Experimentally, EuO (Fm-3m) has a saturation moment per atom of 3.4 μB (rock-salt). When europium monoxide [Fm-3m] is calculated with optB88-vdW, the total magnetic moment per atom is 3.47 μ_B/atom.

When zinc phosphorus trisulfide [C2/m] is calculated with SCAN, the ΔH_f is -0.51 eV atom⁻¹.

When Co2Al5 (P63/mmc) is measured, the Debye temperature is 601 K (single crystal, calorimetric, relaxation calorimetry). When the Co-Al compound Co2Al5 [P63/mmc] is calculated with HSE06+D3, the Debye temperature θ_D is 677 K.

We ran AM05 on sphalerite-type copper(I) fluoride and found that its cell length a is 4.791 angstrom.

We ran HSE06+D3 on bismuth magnesium vanadium oxide (BiMg2VO6) [Pnma] and found that its ε_inf is 3.64.

In experiments on CoBr2 (P-3m1), the formation enthalpy is -220.9 kJ/mol (C6, 298 K). We ran PBE+U on CdI2-type cobalt(II) bromide and found that its ΔH_f is -0.56 eV atom⁻¹.

As measured, Cs2Hg3S4 (Ibam) has a = 6.278, b = 11.601, c = 14.431 Å (293 K, diffraction, on the paper's own axes). When cesium mercury sulfide (Cs2Hg3S4) [Ibam] is calculated with B3LYP, the cell length a is 6.520 angstrom, the b is 12.291 angstrom and the lattice parameter c is 14.873 angstrom.

When NiWO4 (P2/c) is measured, the volume is 10.65 Å³/atom (diffraction). When wolframite nickel tungstate is calculated with BEEF-vdW, the volume is 11.1 Å³/atom.

As measured, InP (F-43m) has a highest zone-centre phonon of 305 cm⁻¹ (zinc blende, single crystal, 300 K, Raman scattering). We ran HSE06 on zinc-blende indium phosphide (remark: without LO-TO splitting) and found that its ω_max(Γ) is 300 cm-1.

We ran r²SCANh on NaYbP2S6 [P-1] and found that its theoretical energy gap is 0.60 eV.

When monazite-type samarium phosphate is calculated with RPBE, the ε_inf is 3.44.

Measurements on Pd2MnSn (Fm-3m) find a volume of 16.25 Å³/atom (diffraction). We ran optB86b-vdW on Heusler Pd2MnSn and found that its volume is 16.1 Å³/atom.

As measured, Cu3N (Pm-3m) has a = 3.807 Å (ReO3 type). We ran RPBE on anti-ReO3 copper nitride and found that its cell length a is 3.871 angstrom.

When wurtzite copper hydride is calculated with LAK, the c33 is 158 GPa, the c44 is 35.1 GPa and the c66 is 28.7 GPa.

As measured, RuSb2 (Pnnm) has a volume of 21.05 Å³/atom (diffraction). When marcasite-type ruthenium diantimonide is calculated with r²SCAN0, the volume is 20.9 Å³/atom.

We ran HSE06 on RbAg2SbS4 [P3221] and found that its ΔH_f is -0.48 eV atom⁻¹.

As measured, CuSe3Br (Pmna) has a volume of 24.80 Å³/atom (diffraction). We ran PBE+D3 on CuSe3Br [Pmna] and found that its volume is 24.2 Å³/atom.

We ran r²SCAN+rVV10 on LiGdF4 [I41/a] and found that its c33 is 166 GPa, its c44 is 38.5 GPa and its c66 is 23.8 GPa.

Experiment gives Pt2Si (I4/mmm) a formation enthalpy of -213 kJ/mol (298 K). When alpha-diplatinum silicide is calculated with rev-vdW-DF2, the ΔH_f is -0.68 eV atom⁻¹.

When TiAl3 (I4/mmm) is measured, the formation enthalpy is -147.7 kJ/mol (298 K, direct reaction calorimetry). When D022 TiAl3 [I4/mmm] is calculated with AM05, the ΔH_f is -0.40 eV atom⁻¹.

When RuIn3 (P42/mnm) is measured, a = 7.003, c = 7.247 Å (diffraction). We ran r2SCAN on the Ru-In compound RuIn3 [P42/mnm] and found that its cell length a is 7.021 angstrom and its lattice parameter c is 7.301 angstrom.

Experimentally, Hf2InC (P63/mmc) has a Debye temperature of 330 K (211 MAX phase, calorimetric). We ran vdW-DF3-opt2 on hafnium indium carbide MAX phase [P63/mmc] and found that its v_L is 4.81 km/s, its transverse speed of sound is 2.89 km/s and its Debye temperature θ_D is 367 K.

Measurements on Ru2Ge3 (P-4c2) find a band gap of 0.34 eV (tetragonal high-temperature phase, high-temperature phase, gap derived from resistivity, resistivity vs temperature). When tetragonal Ru2Ge3 (structure relaxed at the r²SCAN level) is calculated with r²SCANh, the theoretical smallest direct gap is 0.86 eV.

Measurements on CuI (F-43m) find a C44 of 18.2 GPa (sphalerite). We ran rev-vdW-DF2 on gamma-CuI [F-43m] and found that its c33 is 53.3 GPa, its c44 is 20.6 GPa and its c66 is 20.6 GPa.